crystal	symmetry	experiment	method	average volume per atom [Å³/atom]
Mo1 S3 Se5 Ta2 W1	Cm	-	rev-vdW-DF2	20.3
Al1 Cu1 Zr1	P-6m2	-	r2SCAN+SOC	16.8
Ti4RuFe3	P4/mmm	-	DFT-PBEsol	12.9
H2 O6 P2 Zr1	P-3	H2 O6 P2 Zr1 (P-3m1): volume = 12.89 Å³/atom (diffraction)	r2SCAN+D3(BJ)	12.4
Mg1 S3 Se2 Zn4	I-4m2	-	DFT-PBEsol	21.1
Nb2 Ta1 W13	Amm2	-	DFT-r2SCAN	16.3
Cr2 V3 W3	Immm	-	DFT-r2SCAN	13.8
Se8 Ta1 Ti1 Zr2	P2/m	-	r2SCAN+D3(BJ)	23.7
SrSbO3	R3	-	DFT-PBEsol	15.3
Au2 Cu1 Ti1	P4/mmm	-	PET-OMat-S (machine-learned potential)	16.1
Ba3 Br2 Cl1 Sb1	P4/mmm	-	TM	42.6
Cd3 Ge2 Hg1 Te8	C2	-	DFT-PBEsol	33.7
Ag2 Al1 Pd4	P1	-	DFT-PBEsol	15.0
Al3 Ca3 Ge2 Zn1	P-62m	-	DFT-r2SCAN	20.8
C2 Hf1 Ta1 V1	R3m	-	DFT-r2SCAN	12.5
Br1 Ca1 I2 K1	P21/m	-	DFT-HSE06	43.9
Hg1 Mo1 Ni2	P4/mmm	-	PET-OMat-S (machine-learned potential)	14.4
V4WIr5	P4/mmm	-	PET-MAD-S 1.6 (machine-learned potential)	13.9
Ni1 Rh4	I4/m	-	DFT-PBEsol	12.9
Ge1 Na1 P1	P63mc	-	r2SCAN+rVV10	21.3
Zn2SiO4	R-3	volume = 12.52 Å³/atom (diffraction)	r2SCAN+D3(BJ)	12.3
Ge4 Se1 Te3 Zn4	P3m1	-	DFT-r2SCAN	21.8
As2 Cu1 Na5	C2/m	-	PET-OMat-S (machine-learned potential)	23.1
Ba1 Cu2 Ni1	R3m	-	DFT-r2SCAN	20.5